Computed values

W2V2SSe7 (P3m1) was studied in rVV10, where its mean atomic volume equals 20.8 Å³/atom.
PtNiGe₂ (Pmc2₁) was studied in vdW-DF-cx, where its mean atomic volume equals 15.0 Å³/atom.
LuSeF (Cmcm) was studied in r2SCAN+D3(BJ)-ATM, where its mean atomic volume equals 20.3 Å³/atom.
Within r2SCAN, AgCuIn₂Se₄ (I-42m) is found to have a mean atomic volume of 26.2 Å³/atom.
Within HSE06, In2SnSTe2 (P3m1) is found to have a mean atomic volume of 29.3 Å³/atom.
ZnAl2SiN4 (I-42m) was studied in r2SCAN, where its mean atomic volume equals 10.3 Å³/atom.
In experiments on unstrained BaAu2P4 (Fddd), the volume is 22.54 Å³/atom (293 K, diffraction). BaAu₂P₄ (Fddd) (+2% biaxial strain in the (010) plane) was studied in HSE06, where its mean atomic volume equals 23.8 Å³/atom.
Within r2SCAN+rVV10, AlBNAs (Amm2) is found to have a mean atomic volume of 16.2 Å³/atom.
In experiments on Sc2O3 (Ia-3), the volume is 11.89 Å³/atom (296 K, diffraction). scandium(III) oxide (Sc₂O₃) (Pbcn) was studied in PET-OMAD-S (machine-learned potential), where its mean atomic volume equals 11.1 Å³/atom.
Within PBEsol, Hf₃ZrTa₄N₄ (I4mm) is found to have a mean atomic volume of 13.9 Å³/atom.
V6NiPt (Pm-3) was studied in HSE06, where its mean atomic volume equals 12.9 Å³/atom.
Experimentally, NiSn (P63/mmc) has a volume of 18.18 Å³/atom (diffraction). Within BEEF-vdW, NiSn (P6₃/mmc) is found to have a mean atomic volume of 17.9 Å³/atom.
Experiment gives RuC4O4 (P21/c) a volume of 15.91 Å³/atom (diffraction). Within r2SCAN+rVV10, ruthenium tetracarbonyl (RuC₄O₄) (Ibam) is found to have a mean atomic volume of 15.0 Å³/atom.
Within PBEsol, Heusler TiPd2Sn (Fm-3m) is found to have a mean atomic volume of 16.2 Å³/atom.
Ba₂CoAuN (P4/mmm) (at 3 GPa) was studied in r2SCAN, where its mean atomic volume equals 22.4 Å³/atom.
NiAu₂Zn (P4mm) was studied in r2SCAN+rVV10, where its mean atomic volume equals 14.5 Å³/atom.